Simulation summary

We ran DFT (r2SCAN) on LaVO4 (space group P21/c) and found that its lattice constant a is 6.724 Å, its lattice constant b is 7.290 Å, its lattice constant c is 8.400 Å and its cell angle β is 125.73 degrees. In the lab, LaVO4 (P21/c) shows b = 7.276, c = 6.717 Å (monoclinic monazite, 300 K, P21/n setting, powder XRD, on the paper's own axes).